Calculated properties

Compound, Symmetry, System, Theory, Remark, Result, experiment
SrCu3Mn4O12, Im-3, -, r2SCAN+U, -, bulk modulus 217 GPa, -
RbAuTe, Pmma, -, QSGW with the vertex, -, fundamental gap from vertex-corrected quasiparticle self-consistent GW 2.34 eV; vertex-corrected QSGW direct band gap 2.37 eV, -
RbUO3, Pm-3m, (310)-oriented surface, r2SCAN meta-GGA, -, surface energy per unit area 1.0 J m⁻², -
ZrV2O7, Pa-3, -, HSE06 hybrid DFT, -, calculated direct gap Eg^dir 4.18 eV; ρ 2.88 g/cm³; energy relative to competing phases -75 meV atom⁻¹, "optical gap = 2.05 eV (ceramic, 298 K, UV-vis absorption), density = 3.0223 g/cm³ (cubic, ceramic, 300 K, XRD Rietveld refinement)"
Li3Sr3Ni4N4, Immm, -, r2SCAN meta-GGA, the magnetic order is undecided, largest local moment 0.11 Bohr magnetons; μ_0M_s 0.03 T; magnitude of the spin polarization at the Fermi level 13 %; magnetic energy difference ΔE = E_other − EFM (lowest-energy other order) -6 meV per magnetic atom, -
Sc12Co6Ga, Im-3, -, r2SCAN meta-GGA, -, ρ 4.49 g/cm³; energy relative to competing phases 63 meV atom⁻¹; E_coh per atom 4.40 eV per atom; N(EF) 0.65 per eV per atom, -
Hf3ZrN, Pm, -, the RPA on formation and cohesion (on r2SCAN's orbitals), from hcp Zr, random-phase-approximation (RPA) formation energy -0.764 eV per atom, -
FeCo3Al2, P4/mmm, (103) surface, r2SCAN meta-GGA, -, surface energy per unit area 2.5 J m⁻², -
Pt3In2, P6_3/mmc, (10-13)-oriented surface, r2SCAN meta-GGA, -, surface energy per unit area 1.3 J m⁻², -
bridgmanite (magnesium metasilicate), Pnma, -, derived from DFT (r2SCAN), -, Eg (r2SCAN starting point of G0W0) 6.88 eV, -
Ca2Al7, C2/m, -, r2SCAN meta-GGA, -, shear modulus of elasticity 33 GPa; modulus of elasticity in tension 83 GPa, -
ScInTe3, Cmc21, -, optB86b-vdW, -, mean atomic volume 33 Å³/atom, -
Li7TaO6, P1, (010) surface, r2SCAN meta-GGA, -, surface energy per unit area 1.0 J m⁻², -
La3Mn4Sn4, Immm, "u: 5.0, double counting: fixed, bands: r2scan, kelvin: 600", "r2SCAN+DMFT at 600 K with U = 5 eV and a fixed double counting, paramagnetic", -, DMFT spectral gap in the paramagnetic state 0.0 eV; largest PM-state long-lived site magnetic moment along one axis calculated with DMFT 3.71 Bohr magnetons; max. local √⟨m_z²⟩ (DMFT) 3.83 Bohr magnetons, -
Al4SiO8, C2/m, -, the RPA on the volume (on r2SCAN's orbitals), -, RPA equilibrium volume 9.62 Å³/atom, -
CaAuBi, F-43m, -, r2SCAN meta-GGA, -, mean atomic volume 27 Å³/atom, volume = 26.80 Å³/atom (diffraction)